[PBE0@PBE] Sn2Si2SO7 in Cm: calculated smallest direct gap = 3.011 eV
[r2SCAN meta-GGA] TaSi3C2Ge2 in Cmm2, at 5 GPa: volume = 15 Å³ per atom
[GGA-PBEsol] InGaAs2 in R-3m: lowest optical phonon at the zone centre (negative if imaginary) = 79.53 cm⁻¹
[DFT-LDA] Ga3PAs2 in Cc, No. 9, +2.25% biaxial strain in the (010) plane, other dimensions held: calculated band gap = 0.4 eV
[rigid-ion Morse (force field)] CaO: bulk modulus = 120 GPa; vs expt.: bulk modulus 117 GPa (rock salt, 298 K, adiabatic, pulse ultrasonics)
[vdW-DF-C09] NiAs-type CrTe: volume = 22 Å³ per atom; vs expt.: volume 21.31 Å³/atom (diffraction)
[HSE06 hybrid DFT] Sc2SeTe2, sheet: calculated band gap = 1.5 eV
[GGA-PBEsol] AlGa2BiN4 in Pm, No. 6: calculated band gap = 0.0 eV
[mBJ] ScIn3O6 in R3, No. 146, on the lattice of In3GaO6: calculated smallest direct gap = 4.167 eV
[PET-OMat-S (machine-learned potential)] tetragonal rutile VO2, +3% uniaxial strain along [100]: volume = 10 Å³ per atom; vs expt.: unstrained VO2 (P42/mnm): volume 9.77 Å³/atom (diffraction)
[GGA-PBE] Pd: density of states within about 0.2 eV of the Fermi level = 2.120 states/eV per atom, mean Fermi velocity = 2.940 10⁵ m/s
[GGA-PBE] EuNi2Ge2 in I4/mmm, -1.5% uniaxial strain along [110], other dimensions held (remark: doubtful): density of states within about 0.2 eV of the Fermi level = 1.311 states/eV per atom, spin polarisation near the Fermi level = 44.87 %
[SevenNet-l3i5 (machine-learned potential)] ordered Ba0.5Sr0.5RuO3 in Amm2, No. 38, +1% biaxial strain in the (010) plane: energy relative to the unstrained cell = 2.244 meV/atom, mean in-plane stress, positive in tension = 2.697 GPa
[WC] cubic ZrO2: volume = 11 Å³ per atom; vs expt.: volume 11.34 Å³/atom (diffraction)
[GGA-PBEsol] Al3VO6 in R3, No. 146: largest spin moment on one atom = 1.781 μB
[GGA-PBEsol] double perovskite WMgBa2O6, +0.8% biaxial strain in the (001) plane: energy relative to the unstrained cell = 1.072 meV/atom, mean in-plane stress, positive in tension = 1.840 GPa
[PET-OMAD-S (machine-learned potential)] PbBr2 in P42/mnm: volume = 37 Å³ per atom; vs expt.: PbBr2 (Pnma): volume 30.32 Å³/atom (diffraction)
[GGA-PBEsol] TaScSn2O6 in Fm-3m, No. 225, at 5 GPa: calculated smallest direct gap = 1.747 eV
[PET-MAD-S 1.6 (machine-learned potential)] In5BN6 in P31m, No. 157: lowest optical phonon at the zone centre (negative if imaginary) = 99.61 cm⁻¹
[r2SCAN meta-GGA] ordered In0.5Al0.5Sb in P3m1, No. 156, +1% uniaxial strain along [11-20]: lattice constant a = 4.486 Å, lattice constant c = 7.391 Å, density = 4.934 g/cm³, mean distance to the nearest neighbour = 2.720 Å, shortest distance from In to its first shell of neighbours = 2.795 Å, longest distance from In to its first shell of neighbours = 2.841 Å
[SCAN] VTaTiSi6 in P2, No. 3: volume = 14 Å³ per atom
[GGA-PBE] Ti2AgLaO6 in P4/mmm, No. 123, +1.2% biaxial strain in the (001) plane: strain normal to the (001) plane = -1.006 %
[GGA-PBEsol] BaTiO3 in Amm2, +2.4% biaxial strain in the (001) plane: calculated band gap = 2.1 eV; vs expt.: unstrained BaTiO3 (tetragonal, P4mm): band gap 3.2 eV
[SevenNet-l3i5+D3(BJ) (machine-learned potential)] GaScCu2O4 in P-3m1, No. 164: shear modulus (Hill average) = 46.62 GPa, Young's modulus (Hill average) = 127.1 GPa, elastic constant C11 = 203.0 GPa, elastic constant C12 = 86.95 GPa, elastic constant C13 = 115.4 GPa, elastic constant C33 = 460.8 GPa